Computed values

formula	symmetry	functional	net spin moment [μ_B/atom]	observed
RhO(OH)	Pmn21, no. 31	DFT-PBEsol	0.00	-
Y4Fe3PdO12	P21/c	DFT (r2SCAN)	0.00	-
YCdSbTe	P3m1, no. 156	DFT-PBE	0.00	-
Li4Cu2PdO5	Pmmm, no. 47	DFT (r2SCAN)	0.00	-
hexagonal Gd(OH)3	-	DFT (r2SCAN)	0.00	saturation moment per atom = 0.9986 μB (powder, in a saturating field, 2 K, SQUID magnetisation)
KIn3Br4	R3m, no. 160	r²SCAN+rVV10	0.00	-
Ta4NiP	P4/mcc	DFT (r2SCAN)	0.00	-
Tl2Ge2Se5	C2/c	HSEsol	0.00	-
NaZnSb	P63/mmc, no. 194	HSEsol	0.00	-
Na3Fe6O10	C2/c, no. 15	r²SCAN+U	1.11	-
Gd2NHCl2	P-4m2	DFT-PBE	0.00	-
Ca2PdN2	Cmc21	HSEsol	0.00	-
Rb3InTeI4	R3m	DFT (r2SCAN)	0.00	-
Zr5Ti	P-62m	DFT (r2SCAN)	0.00	-
Tl2SiAs2	Ibam, no. 72	r²SCAN+rVV10	0.00	-
Ac3SbS3	R3c, no. 161	r²SCAN+rVV10	0.00	-